[MACE-MPA-0 (machine-learned potential)] SrCaMg2O8 (P-1): V/N = 12.0 A^3/atom
[PBEsol] PtNiAl2 (P4/mmm): V/N = 13.0 A^3/atom
[PBEsol] Pd2TeS3 (Pc): V/N = 19.6 A^3/atom
[r2SCAN] MgLiBi (F-43m): V/N = 22.9 A^3/atom
[PBEsol] Na4Se5S (Cm): V/N = 23.4 A^3/atom
[SevenNet-l3i5 (machine-learned potential)] Hf2CoNi3Si4 (C222): V/N = 13.6 A^3/atom
[PET-MAD-S 1.6 (machine-learned potential)] TaNbWC3 (Imm2): V/N = 10.9 A^3/atom
[PBEsol] InGaScAl3N6 (Cm): V/N = 11.9 A^3/atom
[BLYP] Be2SeS (P-4m2): V/N = 16.4 A^3/atom
[optB88-vdW] LiGaTe2 (P-4m2): V/N = 29.9 A^3/atom
[r2SCAN] W3CrMo2N6 (R3): V/N = 9.7 A^3/atom
[PET-MAD-S 1.6 (machine-learned potential)] PbCrO4 (P21/c): V/N = 14.6 A^3/atom [measured: volume = 14.67 Å³/atom (diffraction)]
[MACE-MPA-0 (machine-learned potential)] Cs2Pt3Se4 (Fmmm): V/N = 31.3 A^3/atom
[PET-OMAD-S (machine-learned potential)] Ge3C (P-4m2): V/N = 16.8 A^3/atom
[optB88-vdW] WMoS4 (Pm): V/N = 18.4 A^3/atom
[PET-OMat-S (machine-learned potential)] NiFe (R-3m): V/N = 11.2 A^3/atom [measured: NiFe (P4/mmm): volume = 11.49 Å³/atom (diffraction)]
[PET-OMat-S (machine-learned potential)] LiAuO (I4/mmm): V/N = 13.8 A^3/atom
[r²SCAN+D3(BJ)] InTeI (P21/c): V/N = 39.5 A^3/atom [measured: volume = 38.96 Å³/atom (diffraction)]
[PET-MAD-S 1.6 (machine-learned potential)] LaCuOS (P-6m2): V/N = 19.9 A^3/atom [measured: LaCuOS (P4/nmm): volume = 17.00 Å³/atom (diffraction)]
[r²SCAN+D3(BJ)-ATM] Hf3ZrO8 (P1): V/N = 11.1 A^3/atom
[PBE] Ni2Pt2GeSi3 (Pm): V/N = 14.3 A^3/atom
[PET-OMat-S+D3(BJ) (machine-learned potential)] GeSSe (P3m1): V/N = 21.3 A^3/atom
[PET-MAD-S 1.6 (machine-learned potential)] WGeSi (Cmcm): V/N = 14.2 A^3/atom
[r2SCAN] ScNb2VB4 (Amm2): V/N = 11.1 A^3/atom
[PBE] LiNbO3-type LiTaO3: V/N = 10.8 A^3/atom [measured: volume = 10.57 Å³/atom (293 K, diffraction)]
[Stillinger-Weber (force field)] Zn2SSe (R3m): V/N = 21.4 A^3/atom
[PET-MAD-S 1.6 (machine-learned potential)] SiTe2 (I-42d): V/N = 34.0 A^3/atom
[PET-OMat-S (machine-learned potential)] CoPtNi (Imm2): V/N = 12.6 A^3/atom
[SevenNet-l3i5 (machine-learned potential)] yavapaiite-type BaMoP2O8: V/N = 14.9 A^3/atom [measured: volume = 14.06 Å³/atom (diffraction)]
[revPBE+D3] cubic perovskite CsCdF3 (Pm-3m): V/N = 19.5 A^3/atom
[revPBE] L12 Cu3Pt: V/N = 13.3 A^3/atom
[SevenNet-0+D3(BJ) (machine-learned potential)] WSSe (R3m): V/N = 18.5 A^3/atom